## elpasolite Cs2NaLuF6
SevenNet-l3i5 (machine-learned potential) results
mean atomic volume: 18.9 Å3/atom

## VNi2Al in Fm-3m
SCAN+rVV10 results
mean atomic volume: 11.7 Å3/atom

## In2GaAsSb2 in I-4m2
r²SCAN+SOC results
mean atomic volume: 30.8 Å3/atom

## Pd1 Ti1 in P4/nmm
PBEsol+SOC results
mean atomic volume: 15.3 Å3/atom
experimental value: Pd1 Ti1 (Pm-3m): volume 16.08 Å³/atom (diffraction)

## C1 F1 O3 Tl3 in P63/m
LDA results
mean atomic volume: 16.7 Å3/atom
experimental value: C1 F1 O3 Tl3 (P21/m): volume 18.27 Å³/atom (diffraction)

## AlZn3 in R-3m, -1.5% biaxial strain in the (0001) plane
PBEsol results
mean atomic volume: 14.7 Å3/atom

## wurtzite-stannite Cu2CdSiS4, at 2.5 GPa
HSE06 results
mean atomic volume: 18.9 Å3/atom
experimental value: Cu2CdSiS4 (Pmn21) at ambient pressure: volume 19.24 Å³/atom (diffraction)

## cubic ZnSe, +0.75% strain applied along the [110] axis
LDA+U results
mean atomic volume: 21.3 Å3/atom
experimental value: unstrained ZnSe (F-43m): volume 22.76 Å³/atom (diffraction)

## Nb in Fddd, (010) in-plane biaxial strain of -0.75%
PET-OMAD-S (machine-learned potential) results
mean atomic volume: 17.7 Å3/atom
experimental value: unstrained Nb (Im-3m): volume 18.07 Å³/atom (diffraction)

## Fe2 O5 Sr3 in Immm, at 2 GPa
r2SCAN results
mean atomic volume: 14.0 Å3/atom

## B4 Ni3 Rh3 Sc2 in Cmmm
HSE06 results
mean atomic volume: 11.4 Å3/atom

## Al2 Ga1 In1 P4 in P-42m, +2.4% strain applied along the [001] axis
TM results
mean atomic volume: 21.5 Å3/atom

## Al1 Br2 Cl1 in P1
r²SCAN+D3(BJ) results
mean atomic volume: 25.7 Å3/atom

## Ag1 Ba1 Na1 Se4 Sn1 in I-4
HSE06 results
mean atomic volume: 29.4 Å3/atom

## Sc1 W4 Zr1 in F-43m, (111) in-plane biaxial strain of -2.25%
PBEsol results
mean atomic volume: 17.6 Å3/atom

## RhSi2 in I4/mcm
vdW-DF3-opt1 results
mean atomic volume: 14.1 Å3/atom

## La3 O1 Y1 in Pm-3m, at 1.5 GPa
r²SCAN+SOC results
mean atomic volume: 27.2 Å3/atom

## As5 Ga1 In4 in I-4
r2SCAN results
mean atomic volume: 27.2 Å3/atom

## S3 Se1 Zn4 in Pmm2
PBEsol results
mean atomic volume: 20.0 Å3/atom

## As1 Bi1 O1 Sr4 in I4mm
optPBE-vdW results
mean atomic volume: 30.4 Å3/atom

## Pd1 V5 in Cmmm, at 3 GPa
MACE-MPA-0 (machine-learned potential) results
mean atomic volume: 13.4 Å3/atom

## Br4 Li1 Na1 Sr1 in Cm
PET-OMAD-S (machine-learned potential) results
mean atomic volume: 30.6 Å3/atom

## Cu2 Hg1 Se2 Si1 Te2 in Fmm2
r2SCAN results
mean atomic volume: 25.3 Å3/atom

## Ni1 Sc1 in Pm-3m
PBEsol results
mean atomic volume: 15.2 Å3/atom
experimental value: volume 15.94 Å³/atom (diffraction)